First-principles data

Au3Zn (space group P-6m2) by optB86b-vdW => bulk modulus B 140 GPa
Ca3FeCu2O6 (space group C2/m) by r2SCAN meta-GGA => mean bond length at the Cu site for 4-fold coordination 1.963 Å, mean bond length at the Fe site for 4-fold coordination 1.854 Å
Cd2Zn3Te5 (space group I-4m2) by bond-order (force field) => bulk modulus B 46 GPa
TeO3 (space group R-3c), +1.2% biaxial strain in the (0001) plane by MN12-SX => calculated bandgap energy 3.17 eV; vs experimental value: unstrained TeO3 (R-3c): band gap = 3.1 eV (reanalysis of a published diffuse reflectance spectrum)
ordered Ga0.5Al0.5As (space group P3m1) by GGA-PBEsol (remark: doubtful: two programs disagree under PBEsol) => lattice thermal conductivity parallel to c (300 K) 30.39 W m⁻¹ K⁻¹; vs experimental value: Ga0.5Al0.5As (alloy, F-43m): thermal conductivity = 11 W/(m K) (alloy)
BaPt2Al2 (space group I4/mmm), using the BaPt2Zn2 cell parameters by r2SCAN meta-GGA => ⟨d_NN⟩ 2.709 Å, mean distance between the aluminum site and the 4 closest atoms 2.533 Å
ordered K0.25Rb0.75IBr0.5Cl0.5 (space group P1) by r2SCAN meta-GGA => shear modulus (VRH average) 3.88 GPa, modulus of elasticity (Hill average) 10.35 GPa, ω_max(Γ) of the simulation cell 184.2 cm⁻¹, energy of mixing ΔE_mix (reference states: Rb2I2BrCl and K2I2BrCl, both in space group Cm) 5.097 meV atom⁻¹, VRH Poisson's ratio 0.332, aggregate compressional wave velocity V_P 2.153 km/s
Mg2AsN3 (space group Cmc21) by r2SCAN meta-GGA => S-wave velocity of the polycrystalline material 4.506 km/s, elastic Debye temperature θ_D 652.9 K
Al2SnGeSe3S (space group Cm) by HISS => mean atomic volume 24.1 Å³ per atom
Ca2MnO3 (space group Immm) by HSE06 hybrid DFT => mean atomic volume 12.8 Å³ per atom
CaTa2O6 (space group C2/m) by PET-OMAD-S (machine-learned potential) => shear modulus (VRH average) 51.71 GPa, modulus of elasticity (Hill average) 132.6 GPa, VRH Poisson's ratio 0.282, aggregate compressional wave velocity V_P 5.034 km/s, S-wave velocity of the polycrystalline material 2.774 km/s, elastic Debye temperature θ_D 384.9 K
CoPt2Ni (space group C2/m) by PBEsol+DMFT => largest long-lived d-shell local moment in the paramagnetic state 1.589 μB, maximum instantaneous local moment of a d shell 1.915 μB, ratio of the quasiparticle effective mass to the band mass 3.079
beta-cristobalite SiO2 (space group I-42d), +1.5% biaxial strain in the (110) plane by evGW@r2SCAN => calculated bandgap energy 10.02 eV; vs experimental value: unstrained SiO2 (phase not stated): band gap = 9.0 eV (indirect)
Ga2In2BN5 (space group Imm2) by HSE06 hybrid DFT (remark: without LO-TO splitting) => highest optical phonon frequency at Γ 906 cm⁻¹
ordered Ga0.75Al0.25P0.25As0.75 (space group R3m), -2.4% (11-20) biaxial strain by PET-OMAD-S (machine-learned potential) => strain energy 11.34 meV atom⁻¹, mean in-plane stress σ_∥ (positive = tensile) -3.495 GPa
CuGaSeTe (space group Cc) by evGW0@PBEsol => calculated bandgap energy 0.92 eV; vs experimental value: CuGaSeTe (I-42d): band gap = 1.4 eV (film, optical transmittance and reflectance)